DFT results

When AgNiGaAl (P4mm) is calculated with DFT-PBEsol, the lowest ω_opt(Γ) (< 0 if imaginary) is 72.90 cm-1.
When Cu2HgSiSe2Te2 (Fmm2) is calculated with PET-MAD-S 1.6 (machine-learned potential) (remark: without LO-TO splitting), the top zone-centre optical mode is 369 cm-1.
We ran DFT (LDA) on In4PdNi3 (Im-3m, #229) (remark: doubtful) and found that its near-Fermi-level density of states (DOS, window half-width ≈ 0.2 eV) is 0.387 states/eV per atom.
When WVGe2Si2 (C2/m, #12) (fixed TaWGe2Si2 cell) is calculated with hybrid DFT (HSE06), the near-Fermi-level density of states (DOS, window half-width ≈ 0.2 eV) is 0.298 states/eV per atom.
When FeTa5 (Cmmm, #65) is calculated with HISS (remark: without LO-TO splitting), the top zone-centre optical mode is 236 cm-1.
When Hg6CdS7 (R3m, #160) is calculated with Stillinger-Weber (force field), the average volume per atom is 25.1 Å³ per atom.
When Au4LuLa3O4 (I4mm, #107) is calculated with r²SCAN+D3(BJ) (remark: doubtful: the gap is so narrow that the bands may be inverted), the CBM effective mass is 0.11 m₀.
We ran rev-vdW-DF2 on SiSSe (Cmmm, #65) (4 GPa) and found that its lowest ω_opt(Γ) (< 0 if imaginary) is 57.70 cm-1.
We ran DFT-PBEsol on CsCl-type ZnY (2 GPa) and found that its bulk modulus B0 is 74 GPa. In the lab, ZnY (Pm-3m) at ambient pressure shows a bulk modulus of 64.2 GPa (single crystal, from single-crystal elastic constants).
When Cu2Te2S (C2/m, #12) ((001)-plane biaxial strain: +1.5%) is calculated with DFT-PBEsol, the near-Fermi-level density of states (DOS, window half-width ≈ 0.2 eV) is 0.445 states/eV per atom, the strain energy is 1.378 meV/atom and the half-trace of the in-plane stress tensor (compression negative) is 0.677 GPa.
We ran evGW@r²SCAN on MgCN2 (R-3m, #166) ((0001)-plane biaxial strain: -1%) and found that its computed VBM–CBM gap is 7.10 eV.
When W5MoNb4Ta2 (I4/mmm, #139) is calculated with PET-OMAD-S (machine-learned potential), the average volume per atom is 16.5 Å³ per atom.
We ran TM on Sr4PbO5 (I4) and found that its CBM effective mass is 0.71 m₀.
We ran PET-OMAD-S (machine-learned potential) on ZrAl3 (P4/mmm, #123) and found that its average volume per atom is 17.8 Å³ per atom. As measured, ZrAl3 (I4/mmm) has a volume of 17.34 Å³/atom (diffraction).
We ran rigid-ion Morse (force field) on cubic perovskite ZrBaO3 (applied [110]–[001] shear of +4.5%) and found that its strain energy is 7.742 meV/atom and its shear stress component is 3.734 GPa.
When BaTaO3 (Pm-3m) is calculated with HSEsol, the average volume per atom is 13.3 Å³ per atom.